Computed values

Ti3TaCo4Cu4 in Pmm2 was studied in HISS, where its theoretical VBM–CBM gap equals 0.00 eV.

Within DFT (LDA), TiSiC2 in P63mc is found to have a lowest zone-center optical phonon frequency (negative if imaginary) of 106.5 cm^-1.

Within rev-vdW-DF2, eriochalcite (H4CuO2Cl2) (P = 7.5 GPa) is found to have a cell volume per atom of 10.0 Å^3/atom. As measured, H4CuO2Cl2 (Pmna) at ambient pressure has a volume of 12.30 Å³/atom (100 K, diffraction).

Within DFT-r2SCAN, LaAu2SbAs in P4/nmm (on the lattice of LaPd2SbAs) is found to have an average nearest-neighbor distance ⟨dNN⟩ of 2.731 Å and a mean first-shell distance at the Au site of 2.612 Å.